NbInGa (Cmcm) by HSE06 -> ΔH_f -0.19 eV atom⁻¹
Mn2FeSi (F-43m) by HSE06 (remark: not the ground state; doubtful) -> second-order elastic constant C11 2.46 GPa, second-order elastic constant C12 114.1 GPa, second-order elastic constant C44 -81.05 GPa
Mn2Pt3 (I4/mmm) by PBEsol+DMFT (remark: not the ground state) -> calculated electronic band gap 0.00 eV
rock-salt baria, +1% biaxial strain parallel to (001), zero out-of-plane strain by PET-OMat-S (machine-learned potential) (remark: without LO-TO splitting) -> maximum zone-center phonon frequency (no LO-TO splitting) 99 1/cm; vs experiment: unstrained BaO (Fm-3m): highest zone-centre phonon = 146 cm⁻¹ (infrared TO mode)
orthorhombic stannous selenide (Pnma), uniaxial [100] strain of +1.6% by rVV10 -> elastic strain energy 0.971 meV per atom, uniaxial tensile stress (negative in compression) 0.666 GPa
BeCdO2 (I-42d), P = 6 GPa by GW (G0W0 from r2SCAN) -> calculated electronic band gap 3.26 eV
MoNi2 (P6/mmm) by PBEsol (remark: without LO-TO splitting) -> maximum zone-center phonon frequency (no LO-TO splitting) 319 1/cm
yttrium orthoniobate (YNbO4) (P2/c) by G0W0+BSE -> binding energy of the first direct exciton 1.082 eV, photon energy of the first optically allowed exciton resonance 4.964 eV, index of refraction at 589 nm (excitons included) 2.219